Within GGA-PBEsol, ordered Zr0.5Hf0.5O2 (P-4m2) ((001) plane strained biaxially by -1%) is found to have a computed energy gap of 4.27 eV.

OsAgS3 (osmium silver sulfide) (R3c) was studied in GGA-PBE, where its computed energy gap equals 0.00 eV.

Within HSE06@PBE, Zn4S2SeTe (P3m1) is found to have a computed energy gap of 1.27 eV.

Within HSE06@PBE, ordered Na0.25Rb0.75H (Pmmm) (uniaxially strained by +1% along [010]) is found to have a computed energy gap of 3.33 eV.

ordered Sc0.5Ga0.5N (P4/mmm) (uniaxially strained by +1.6% along [110]) was studied in GGA-PBEsol, where its computed energy gap equals 0.00 eV.

In6P3As2Sb (P3m1) (-1.5% biaxial strain in the (0001) plane) was studied in r²SCAN, where its computed energy gap equals 0.00 eV.

Within PBE+SOC, a nanosheet of Sn2Zr2SSe7 is found to have a computed energy gap of 0.00 eV.

Within HSE06@PBE, hafnium silicate (F-43m) is found to have a computed energy gap of 6.37 eV. Measurements on HfSiO4 (amorphous) find a band gap of 6.0 eV.

Within r2SCANh, AgScF4 (silver scandium fluoride) (P4/mmm) (at 8 gigapascals) is found to have a computed energy gap of 3.74 eV.

Within PBE+SOC, the Li-Mg-Pb compound Li2MgPb (Fm-3m) (at the lattice parameters of Li2CdPb) is found to have a computed energy gap of 0.00 eV.

La2ScAlO6 (lanthanum scandium aluminum oxide) (R-3) was studied in GGA-PBEsol, where its computed energy gap equals 4.49 eV.

Al3Ga5As2Sb6 (Pm) (uniaxial [010] strain of +2.4%, laterally clamped) was studied in GGA-PBEsol, where its computed energy gap equals 0.00 eV.

Within HSE06@PBE, β-TaNO (uniaxially strained by -3.6% along [001]) is found to have a computed energy gap of 3.11 eV. In the lab, unstrained TaNO (P21/c) shows a band gap of 2.4 eV (powder, diffuse reflectance).

KBiHf2O6 (potassium bismuth hafnium oxide) (Pmm2) (uniaxially strained by +3% along [100]) was studied in HSE06@PBE, where its computed energy gap equals 4.73 eV.

Pb3Ge5 (lead germanide) (Pm) (at the lattice parameters of Sn3Ge5) was studied in GGA-PBE, where its computed energy gap equals 0.00 eV.

Within GGA-PBEsol, SnGeSeTe (R3m) (+1.12% [0001]/[1-100] shear strain) is found to have a computed energy gap of 0.34 eV.